formula & symmetry & case & observed & method & result \\
\hline
Ba2Cd17 & R-3m, #166 & - & - & r2SCAN, with independent particles & extinction coefficient k of the film at 248 nm 2.06; 248 nm refractive index (RI) of the film 0.52 \\
HfSiO4 & I41/amd & - & static permittivity = 9.71 (powder, LCR meter at 1 MHz) & HSE06 & ε_s 11.3 \\
AgMgGaTe3 & Cm, #8 & - & - & r2SCAN+rVV10 & calculated min. direct gap 0.64 eV \\
NaY2F7 & R-3m, #166 & - & - & r²SCAN & heat of formation -4.14 eV/atom \\
ordered In0.75Al0.25P & I-42m, #121 & temperature: 900, bands: hse06, carriers: holes, doping: 19 & - & phonons at Γ and the response to a field (r2SCAN+rVV10) & total (electronic + ionic) dielectric constant passed to AMSET 11.6; effective phonon energy for polar optical scattering 43 meV \\
LiNi4Si & Cmmm, #65 & - & - & r²SCAN & r2SCAN λ⟨ω²⟩ with spin-orbit correction where applied 103 meV²; r2SCAN logarithmically averaged phonon energy ħω_log, with the spin-orbit coupling correction if any 21.3 meV; clean-limit depairing current density 0.00 MA/cm² \\
huntite-type NdFe3(BO3)4 & - & - & - & r2SCAN+U & heat of formation -2.49 eV/atom \\
Rh6Sn4B(10-10) slab & P6_3/mmc, #194 & - & - & r²SCAN & work function Φ 4.35 eV \\
PtAu3Ga2 & Cmc2_1, #36 & - & - & r²SCAN & α²F-weighted log-average phonon energy from r2SCAN 6.0 meV; clean-limit London penetration depth (r2SCAN) 49 nm; ξ_clean (r²SCAN) 684 nm; electron–phonon coupling constant times mean square phonon energy in r2SCAN 56 meV² \\
V2Mn3Al & P-3m1 & - & - & r²SCAN & bulk modulus 99 GPa \\
TlCu5V3O13 & P-1, #2 & - & - & r2SCAN+U & calculated min. direct gap 1.79 eV \\
orthorhombic LiGaS2 & - & - & band gap = 4.15 eV & HSE06 & calculated band-gap energy 4.23 eV \\
TlCu2Te2 & I4/mmm & - & - & r2SCAN+rVV10 & net spin moment 0.00 μ_B/atom \\
Y5AgTe4 & I4/m, #87 & - & - & r²SCAN & bulk modulus 61 GPa \\
rock-salt ZrC & Fm-3m, #225 & - & volume = 12.98 Å³/atom (298 K, diffraction) & r²SCAN & V/N 13.1 Å³ per atom \\
Nb8Fe & Fmmm & - & - & r²SCAN & largest atom-resolved magnetic moment 2.21 μB; volume magnetization μ_0M 0.00 T; magnitude of the spin polarisation P at the Fermi energy 0.00 %; energy advantage of parallel spin alignment over the best alternative arrangement -22 meV per magnetic atom \\
Al2BiP & I-42d, #122 & temperature: 300 & - & r²SCAN & phonon thermal conductivity κ_ph in the direction where it is highest, from the Boltzmann equation with r2SCAN at room temperature 23.63 W m-1 K-1; mean κ_lat at room temperature with no phonon–isotope scattering (r2SCAN phonon BTE) 22.52 W m-1 K-1; r2SCAN BTE 4ph share of heat-carrying phonon scattering at room temperature 8.0 %; MFP below which phonons contribute 50% of κ_lat at room temperature (r²SCAN, BTE) 776.5 nm; lattice thermal conductivity along the a axis at room temperature from the Boltzmann transport equation with r2SCAN 23.63 W m-1 K-1; phonon thermal conductivity along b at room temperature from r²SCAN Boltzmann transport calculations 23.63 W m-1 K-1 \\
PtTeI2 & P2_1/m, #11 & - & - & r2SCAN+rVV10 & theoretical density 7.85 g/cm^3; decomposition energy (negative if stable) 21 meV/atom; cohesive energy (E_coh) 3.14 eV/atom \\
Zn4V2O9 & P21 & - & - & r2SCAN+U & elastic shear modulus 36 GPa; elastic modulus (E) 98 GPa \\
SrZrF6 & Cmme, #67 & - & - & HSE06 & calculated band-gap energy 8.73 eV \\
inverse spinel Mg2SnO4(110) slab & Imma, #74 & - & - & r²SCAN & specific surface energy 1.37 J m⁻² \\
Fe3CoAl4(110) slab & P4/mmm, #123 & - & - & r²SCAN & work function Φ 4.64 eV \\
Ta4Co2N & Fd-3m, #227 & - & - & r²SCAN & V/N 13.8 Å³ per atom \\
Cu5Au & Cmmm, #65 & wavelength: 1550, thickness: 10 & - & r²SCAN & b* 9; CIELAB chroma C*_ab 9; planar-surface α_s 20 %; daylight transmittance at a film thickness of 10 nm 39 %; spectral width of the hyperbolic region 0.00 eV; variation of reflectance R with polarisation at 1550 nm 1 points \\